[GW (G₀W₀@PBE)] cubic BaTiO3 (Pm-3m), +1.2% biaxial strain in the (001) plane: computed smallest direct gap = 3.083 eV [experiment: unstrained BaTiO3 (Pm-3m): band gap = 3.41 eV (thermal gap from high-temperature equilibrium conductivity (above 600 C), conductivity minimum vs PO2)]
[DFT (LDA)] rhombohedral Pt2Si3C3Sn2 (R3m): density of states within about 0.2 eV of the Fermi level = 0.210 states/eV per atom
[PBE+U] orthorhombic CoSrGeO4 (Pnma): net moment = 0.00 μB per atom
[PET-OMat-S (machine-learned potential)] cubic PbGe (F-43m), biaxial ε∥ = +1.5%, (110) plane: energy relative to the unstrained cell = 3.620 meV/atom, mean in-plane stress, positive in tension = 1.215 GPa
[LDA (VWN)] WSeTe (P-6m2), -1% biaxial strain in the (0001) plane: computed band gap = 0.72 eV
[revTPSS] orthorhombic RuZrSr2O6 (Pmna): net moment = 0.20 μB per atom
[DFT (PBE)] rhombohedral AlP (R-3m), at the lattice parameters of GaP (remark: doubtful): mean electronic relative permittivity = 11.49 [experiment: unstrained AlP (F-43m): electronic permittivity = 7.54]
[DFT (r2SCAN)] rhombohedral Nb3Ta2N5 (R-3m), at p = 10 GPa: change in volume = -2.837 %
[SCAN] trigonal PtCs2C2 (P-3m1), +1.5% uniaxial strain parallel to [0001]: volume = 29.2 Å³ per atom [experiment: unstrained PtCs2C2 (P-3m1): volume = 28.71 Å³/atom (diffraction)]
[LAK] WHfSi2 (Pmc21) (remark: doubtful: it includes the strain energy of another functional's geometry): energy of formation = -0.23 eV per atom
[DFT (LDA)] orthorhombic AlYO3 (Imma), biaxial ε∥ = +1%, (001) plane: mean electron mass = 0.77 electron masses
[SevenNet-l3i5 (machine-learned potential)] L12 PdFe3 (Pm-3m): volume = 13.0 Å³ per atom [experiment: volume = 13.91 Å³/atom (diffraction)]
[revPBE] orthorhombic TaSbO5 (Cmmm): hole mass (harmonic mean over directions) = 2.360 m_e, energy relative to the Cmcm order = 12.40 meV/atom
[SevenNet-l3i5 (machine-learned potential)] antiperovskite Ca3PbO (Pm-3m): volume = 23.3 Å³ per atom [experiment: volume = 22.77 Å³/atom (diffraction)]
[DFT (PBEsol)] trigonal Nb6CN2 (P-3m1), biaxial ε∥ = -3%, (0001) plane: volume = 13.0 Å³ per atom
[PBE+U] cubic FeMnSc2O6 (Fm-3m): computed band gap = 0.00 eV
[PET-OMat-S (machine-learned potential)] orthorhombic ZrHf2GeO8 (Amm2): volume = 11.3 Å³ per atom
[DFT (LDA)] monoclinic GaIn7As8 (Pm), biaxial ε∥ = -2.25%, (001) plane: lattice constant a = 7.164 Å, lattice constant b = 4.137 Å, lattice constant c = 14.23 Å, density = 5.882 g/cm³, mean distance to the nearest neighbour = 2.539 Å, shortest distance from In to its first shell of neighbours = 2.562 Å
[PBE+D3] Bi2O2BrI (P4mm) (remark: without LO-TO splitting): top optical phonon = 438 cm⁻¹
[MACE-MPA-0 (machine-learned potential)] orthorhombic TaLiTeO6 (Imma): energy of formation = -2.00 eV per atom
[DFT (PBEsol)] tetragonal Cu2CoTi (P4mm), at p = 1.5 GPa: density of states at the Fermi level = 0.468 states/eV per atom
[PBE+D3(BJ)] hexagonal ReMoS2Se2 (P-6m2), +1% uniaxial strain parallel to [1-100]: mean transverse strain = -0.220 %
[DFT (PBEsol)] monoclinic LuLaO3 (P2_1/m), biaxial ε∥ = +1%, (001) plane (remark: doubtful): hole mass (harmonic mean over directions) = 2.622 m_e
[DFT (PBEsol)] orthorhombic Nb3HfSi4 (Pmmm): computed band gap = 0.00 eV
[hybrid DFT (HSE06)] antifluorite PbMg2 (remark: doubtful: the gap is so narrow that the bands may be crossed or inverted): computed band gap = 0.13 eV
[DFT (PBEsol)] tetragonal SnZrBa2Se6 (P4/mmm): energy of formation = -1.21 eV per atom
[DFT (PBEsol)] rhombohedral AlRu8Ta3 (R3m): density of states within about 0.4 eV of the Fermi level = 1.079 states/eV per atom
[PET-OMat-S (machine-learned potential)] L12 Au3Pd: bulk modulus = 143 GPa
[DFT (PBEsol)] cubic RuO2 (Pa-3): volume = 9.3 Å³ per atom [experiment: RuO2 (P42/mnm): volume = 10.45 Å³/atom (diffraction)]
[rSCAN] dhcp Al (P6_3/mmc), at p = 3 GPa: volume = 15.6 Å³ per atom [experiment: Al (Fm-3m) at ambient pressure: volume = 16.41 Å³/atom (diffraction)]
[WC] ScIn2GaN4 (P3m1), +2.4% biaxial strain in the (0001) plane, other dimensions held: computed band gap = 0.70 eV
[SevenNet-0 (machine-learned potential)] 2H-AlN, biaxial ε∥ = +2%, (0001) plane: energy relative to the unstrained cell = 10.50 meV/atom, mean in-plane stress, positive in tension = 7.676 GPa